First-principles data

At the WC level, InBeP (space group P4/nmm) shows a density of electronic states g(E) within roughly 0.2 eV on either side of the Fermi level of 0.214 states/eV per atom.

At the DFT (LDA) level, Sb2SSeTe (space group R3m, rhombohedral) (under biaxial strain of +0.75% in the (0001) plane) shows a calculated VBM–CBM gap of 0.4 eV.

At the non-SCC DFTB (tight binding) level, SiO2 (space group Pna2_1, orthorhombic) shows a V/N of 14 Å3/atom. Measurements on SiO2 (P3121) find a volume of 12.58 Å³/atom (diffraction).

According to PET-MAD-S 1.6 (machine-learned potential), Sn4InAu3 (space group P-3m1, trigonal) has a shear modulus (VRH average) of 11.33 GPa, an E_VRH of 31.80 GPa, an elastic constant C11 of 85.30 GPa, an elastic constant C12 of 56.03 GPa, an elastic constant C13 of 48.56 GPa and an elastic constant C33 of 50.92 GPa.

At the DFT (r2SCAN) level, InS (space group Fm-3m, cubic) shows a V/N of 22 Å3/atom. Experiment gives InS (Pnnm) a volume of 23.29 Å³/atom (diffraction).

According to RPBE, ordered Ba0.5Sr0.5TiO3 (space group P4/mmm, tetragonal) (remark: doubtful: it includes the strain energy of another functional's geometry) has a ΔEf of -3.1 eV per atom.

At the DFT (PBEsol) level, CoBC (space group P-6m2, hexagonal) shows a magnetization M of 0.6 μB/atom.

According to DFT (PBE), TiCaN2 (space group P-6m2, hexagonal) (constrained to the SrTiN2 lattice) (remark: doubtful) has a density of electronic states g(E) within roughly 0.2 eV on either side of the Fermi level of 0.060 states/eV per atom.

At the PET-OMat-S (machine-learned potential) level, W2InLiO8 (space group C2/c, monoclinic) (shear strain of +3% between the [100] and [010] directions) shows an elastic strain energy of 1.343 meV atom⁻¹ and a σ_shear of 1.186 GPa.

At the PBE+D3(BJ) level, WSTe (space group P-6m2, hexagonal) (constrained to the ReSTe lattice) shows an average distance from each atom to its closest neighbor of 2.564 angstrom and a ⟨d⟩ from the W site to its 6 NNs of 2.564 angstrom.

At the DFT (PBE) level, BiFeSrBaSe6 (space group F-43m, cubic) (under 0.5 GPa) shows a unit-cell edge length a of 10.42 angstrom, a ρ of 5.653 g/cc, an average distance from each atom to its closest neighbor of 2.716 angstrom, a min. Bi–1NN distance of 2.782 angstrom, a largest Bi–ligand distance in the first coordination shell of 2.782 angstrom and a volumetric strain of -1.167 %.

According to DFT (PBE), Be2LiSiGe (space group P4/nmm, tetragonal) (under biaxial strain of -1% in the (001) plane) has a unit-cell edge length a of 3.717 angstrom, a length of lattice vector c of 10.16 angstrom, a ρ of 2.973 g/cc, an average distance from each atom to its closest neighbor of 2.373 angstrom, a min. Be–1NN distance of 2.197 angstrom and a largest Be–ligand distance in the first coordination shell of 2.387 angstrom.

At the DFT (r2SCAN) level, ordered In0.75Ga0.25Se (space group Cmmm, orthorhombic) (uniaxial strain ε = +3% along [001]) shows a unit-cell edge length a of 8.155 angstrom, a unit cell dimension b of 11.46 angstrom, a length of lattice vector c of 4.209 angstrom, a ρ of 6.162 g/cc, an average distance from each atom to its closest neighbor of 2.853 angstrom and a min. Ga–1NN distance of 2.920 angstrom.

At the PBE+D3(BJ) level, InAuO2 (space group P4mm, tetragonal) shows a density of electronic states g(E) within roughly 0.2 eV on either side of the Fermi level of 0.490 states/eV per atom and an average electron speed at the Fermi level of 5.009 10⁵ m/s.

According to optB88-vdW, SnZrBa2O6 (space group I4/m, tetragonal) (constrained to the Sr2ZrSnO6 lattice) has a calculated minimum vertical band gap of 4.881 eV. Experiment gives unstrained BaZr0.5Sn0.5O3 (alloy, Pm-3m) a band gap of 4.2 eV (UV-vis diffuse reflectance at room temperature).

According to PET-MAD-S 1.6 (machine-learned potential), ordered Sr0.5Ca0.5F2 (space group P4/mmm, tetragonal) has a V/N of 15 Å3/atom.

According to DFT (PBEsol), ordered InP0.2As0.8 (space group Cm, monoclinic) (under biaxial strain of -1.5% in the (001) plane) has an elastic strain energy of 3.674 meV atom⁻¹ and a mean in-plane stress σ∥ (positive = tensile) of -1.425 GPa.

At the DFT (PBE) level, ordered Sn0.5Si0.5O2 (space group P2_1, monoclinic) shows a ΔEf of -2.1 eV per atom.

At the DFT (r2SCAN) level, CaZn2Ge2 (space group P4/nmm) (remark: doubtful: it includes the strain energy of another functional's geometry) shows a ΔEf of -0.4 eV per atom.

At the LDA (VWN) level, AlYO3 (space group Imma, orthorhombic) shows an average electron effective mass of 0.78 mₑ.

According to DFT (r2SCAN), RbAu (space group Pm-3m) has a V/N of 34 Å3/atom. Experimentally, it has a volume of 34.64 Å³/atom (diffraction).

At the HSE06@PBE level, a sheet of Bi2S3 shows a VBM depth below vacuum of 6.8 eV.

According to DFT (PBEsol), FeLaSi (space group P4/nmm, tetragonal) (under 5 GPa) has a density of electronic states g(E) within roughly 0.2 eV on either side of the Fermi level of 0.848 states/eV per atom.

At the MACE-MPA-0 (machine-learned potential) level, Fe6LiGe3Si (space group R3m, rhombohedral) (uniaxial strain ε = -2.4% along [0001]) shows an elastic strain energy of 4.412 meV atom⁻¹ and an axial stress under uniaxial loading (tensile positive) of -4.820 GPa.

According to EAM (force field), W3Mo4 (space group Fmmm) (+1.6% biaxial strain in the (001) plane, other dimensions held) has an elastic strain energy of 15.82 meV atom⁻¹ and a mean in-plane stress σ∥ (positive = tensile) of 9.643 GPa.

According to LAK, HfZrVRe3 (space group P63mc) (+3% biaxial strain in the (0001) plane, other dimensions held) has a density of electronic states g(E) within roughly 0.4 eV on either side of the Fermi level of 0.643 states/eV per atom.

At the DFT (PBE) level, CoFe3B4 (space group Pm, monoclinic) (under biaxial strain of -1.5% in the (001) plane) shows a unit-cell edge length a of 3.911 angstrom, a unit cell dimension b of 2.926 angstrom, a length of lattice vector c of 5.463 angstrom, a ρ of 7.165 g/cc, an average distance from each atom to its closest neighbor of 1.942 angstrom and a min. Co–1NN distance of 2.091 angstrom.

According to DFT (LDA), SnHf3O8 (space group Pm-3m, cubic) has an average electron effective mass of 0.27 mₑ.

At the DFT (LDA) level, Mg2Cd3HgTe6 (space group Cm) (+2% biaxial strain in the (100) plane) shows a calculated VBM–CBM gap of 0.6 eV.

At the DFT (LDA) level, Nb2LiO5 (space group Pmmn, orthorhombic) shows a density of electronic states g(E) within roughly 0.4 eV on either side of the Fermi level of 0.123 states/eV per atom.

According to DFT (PBE), a two-dimensional (2D) nanosheet of GaIn4AlTe3Se3 (strained +0.75% along both in-plane axes) (remark: doubtful) has an electron affinity of 4.1 eV.

According to PET-OMAD-S (machine-learned potential), VNbTi2Si4 (space group Pmmm, orthorhombic) has a ΔEf of -0.5 eV per atom.